According to HSE06@PBE, beta-tridymite SiO2 [P63/mmc] has a calculated lowest direct band-gap energy E_dir of 7.170 eV. In the lab, SiO2 (P42/mnm) shows an optical gap of 8.75 eV (single crystal, 290 K, optical absorption threshold). At the DFT (PBE) level, a two-dimensional structure of WTe2 (uniaxial strain of -1.5% parallel to the shortest primitive vector) shows a calculated lowest direct band-gap energy E_dir of 1.146 eV. At the DFT (PBE) level, spinel ZnSc2O4 shows a calculated lowest direct band-gap energy E_dir of 2.960 eV. According to hybrid DFT (HSE06), columbite TiO2 has a calculated lowest direct band-gap energy E_dir of 4.163 eV. Experimentally, TiO2 (anatase, I41/amd) has a smallest direct gap of 3.98 eV (experiment quoted from earlier work). According to HSE06@PBE, 6H-SiC [P63mc, #186] has a calculated lowest direct band-gap energy E_dir of 4.189 eV. In the lab, SiC (cubic, F-43m) shows a smallest direct gap of 6.0 eV (300 K). According to HSE06@PBE, TlGeI3 [R3m] (+1.6% uniaxial strain along [0001]) has a calculated lowest direct band-gap energy E_dir of 1.404 eV. At the HSE06@PBE level, K2PdCl4 [P4/mmm] shows a calculated lowest direct band-gap energy E_dir of 3.189 eV. Measurements on K2PdCl4 (P4/mmm) find an optical gap of 1.83 eV (single crystal, 8 K, optical absorption). According to r²SCAN+D3(BJ), Sn4S5Se3 [Pm] (Pm order with 50% unlike pairs) has a calculated lowest direct band-gap energy E_dir of 1.188 eV. In experiments on SnS1.25Se0.75 (alloy, P-3m1), the optical gap is 1.71 eV (300 K, piezoreflectance). At the DFT (PBE) level, GeTiO4 [Pmn21, #31] (using the GeSiO4 cell parameters) shows a calculated lowest direct band-gap energy E_dir of 2.493 eV. According to DFT (PBE), ordered Hf0.25Ti0.75Se2 [I-42m, #121] (using the HfZr3Se8 cell parameters) (remark: doubtful: the gap is so narrow that the bands may be crossed or inverted) has a calculated lowest direct band-gap energy E_dir of 0.171 eV. At the DFT (PBEsol) level, YInAlN3 [C2/m, #12] shows a calculated lowest direct band-gap energy E_dir of 1.828 eV. According to GW (G₀W₀@LDA), ordered MgS0.5Se0.5 [P-4m2, #115] ((001)-plane biaxial strain: -2%) has a calculated lowest direct band-gap energy E_dir of 4.061 eV. According to HSE03, YInSc2Al2N6 [C2] has a calculated lowest direct band-gap energy E_dir of 2.968 eV. According to DFT (PBE), Ti2PtNiSn2 [R3m, #160] (using the Zr2PtNiSn2 cell parameters) has a calculated lowest direct band-gap energy E_dir of 0.955 eV. At the PBE0@PBE level, ordered Ge0.5Sn0.5O2 [Pmn21, #31] shows a calculated lowest direct band-gap energy E_dir of 3.513 eV. According to GW (G₀W₀@PBE), 2H-CuGaO2 (-1.5% biaxial strain in (0001), no Poisson relaxation) has a calculated lowest direct band-gap energy E_dir of 2.803 eV. In experiments on unstrained CuGaO2 (Pna21), the band gap is 1.47 eV (powder, diffuse reflectance absorption edge). At the hybrid DFT (HSE06) level, BSbO4 [I41/amd] shows a calculated lowest direct band-gap energy E_dir of 3.465 eV. At the DFT (LDA) level, ordered Ga0.75Al0.25As [Cm, #8] (-4.5% biaxial strain in (010), no Poisson relaxation) shows a calculated lowest direct band-gap energy E_dir of 0.677 eV. Experimentally, Ga0.75Al0.25As (alloy, F-43m) has a band gap of 1.81 eV (film, 300 K, direct, reflectivity). According to DFT (LDA), ordered In0.5Ga0.5AlO3 [R3, #146] has a calculated lowest direct band-gap energy E_dir of 2.954 eV. At the GW (G₀W₀@PBE) level, BaTiO3 [Amm2, #38] (pressurized to 10 GPa) shows a calculated lowest direct band-gap energy E_dir of 3.283 eV. In experiments on BaTiO3 (tetragonal, P4mm) at ambient pressure, the smallest direct gap is 3.13 eV (single crystal, 298 K, from k^2 extrapolation, optical absorption edge). At the SCAN level, ordered Sn0.5Si0.5O2 [Cmmm, #65] ((100)-plane biaxial strain: -1.5%) shows a calculated lowest direct band-gap energy E_dir of 3.112 eV. According to HSE06@PBE, Li2HfO3 [C2/m] (+3% biaxial strain in the (001) plane, other dimensions held) has a calculated lowest direct band-gap energy E_dir of 6.472 eV. According to PBEsol+D3(BJ), CuGaSTe [R3m, #160] has a calculated lowest direct band-gap energy E_dir of 0.704 eV. At the GLLB-SC level, calcite-type AlBO3 shows a calculated lowest direct band-gap energy E_dir of 10.09 eV. At the hybrid DFT (HSE06) level, WMoO6 [P21/m] shows a calculated lowest direct band-gap energy E_dir of 3.241 eV. At the PBE0@PBE level, ordered W0.5Mo0.5SSe [Cm, #8] shows a calculated lowest direct band-gap energy E_dir of 2.534 eV. When W0.5Mo0.5SSe (alloy, P63/mmc) is measured, the optical gap is 1.74 eV (nanostructure, UV-Vis absorbance). According to DFT (PBEsol), In2GaAlO6 [Cm] (-3% uniaxial strain along [010]) has a calculated lowest direct band-gap energy E_dir of 1.493 eV. At the hybrid DFT (HSE06) level, ordered PdTe0.5Se0.5S [Pc, #7] (ε_[001] = +3.6%, uniaxial) shows a calculated lowest direct band-gap energy E_dir of 1.832 eV. According to hybrid DFT (HSE06), BiVO4 [P4/nbm, #125] ((001)-plane biaxial strain: +2%) has a calculated lowest direct band-gap energy E_dir of 2.446 eV. At the GW (G₀W₀@PBE) level, CuInO2 [P63/mmc, #194] shows a calculated lowest direct band-gap energy E_dir of 2.139 eV. According to DFT (r2SCAN), WGeSiO6 [P2, #3] has a calculated lowest direct band-gap energy E_dir of 1.413 eV. According to DFT (LDA), SrO2 [I4/mmm, #139] has a calculated lowest direct band-gap energy E_dir of 2.703 eV.